First-principles data

crystal & space group & system & theory & result & observed \\
\hline
double perovskite TaDySr2O6 & - & temperature: 300 & r2SCAN & lattice thermal conductivity along the most conductive direction at 300 K (BTE, r2SCAN) 3.21 W m-1 K-1; direction-averaged phonon thermal conductivity of the isotopically pure crystal at 300 K from the Boltzmann transport equation with r2SCAN 3.11 W m-1 K-1; 4-phonon to total scattering rate ratio for heat-carrying modes (phonon BTE, r2SCAN, 300 K) 12.1 %; thermal-conductivity-weighted median phonon mean free path at 300 K from r2SCAN BTE calculations 20.4 nm; lattice thermal conductivity along the a axis at 300 K from the Boltzmann transport equation with r2SCAN 2.96 W m-1 K-1; κph(300 K) parallel to b from the Peierls–Boltzmann equation at the r²SCAN level 3.18 W m-1 K-1 & - \\
TaIr & Cmcm & (111) surface & r2SCAN & surface energy per unit area 2.4 J/m² & - \\
W7Nb & P4/mmm & - & r2SCAN & mean atomic volume 16 Å³ per atom & - \\
4H-ZnS & - & - & r2SCAN & K0 78 GPa & ZnS (zincblende, F-43m): bulk modulus 76.9 GPa (experimental value quoted from literature) \\